formula & symmetry & system & theory & calculated energy band gap [eV] & expt. \\
\hline
NaBi & - & (110) film, about 12 Å thick ({100} on the underlying cubic axes), with Ag for the outermost Na & PW91 & 0.00 & - \\
w-BN & P63mc & (10-10) surface, 6.6 Å film & MS2 & 4.70 & bulk BN (h-BN, P63/mmc): band gap = 6.1 eV \\
PbSeO3 & P21/m & sheet, 3 layers & LDA & 2.73 & bulk PbSeO3 (P21/m): band gap = 3.17 eV \\
Si₄Ge₂CSn & #156 & - & WC & 0.00 & - \\
ordered InP₀.₄As₀.₆ & #160 & - & r2SCAN & 0.44 & InP0.4As0.6 (alloy, F-43m): band gap = 0.79 eV (film, 77 K, photoluminescence) \\
CSi₂ (010) & #12 & 6.5 Å thick layer & PBE & 0.00 & - \\
FePt₂Ni (110) & #123 & 5.8 Å thick layer & LDA & 0.00 & - \\
HfS3 & P21/m & sheet, 2 layers & LDA & 0.86 & bulk HfS3 (P21/m): band gap = 1.95 eV \\
Sr₄Hf₄Pb₄BiAs & #1 & - & PW91 & 0.00 & - \\
alpha-cristobalite GeO₂ (001) & - & 9.0 Å thick layer & PBEsol & 2.17 & bulk GeO2 (rutile, P42/mnm): band gap = 4.68 eV \\
theta-Al₂O₃ & #12 & - & HSE06@PBE & 6.29 & band gap = 7.4 eV (θ) \\
SnPb₂S₃ (100) & #71 & 8.3 Å thick layer & r2SCAN & 1.25 & - \\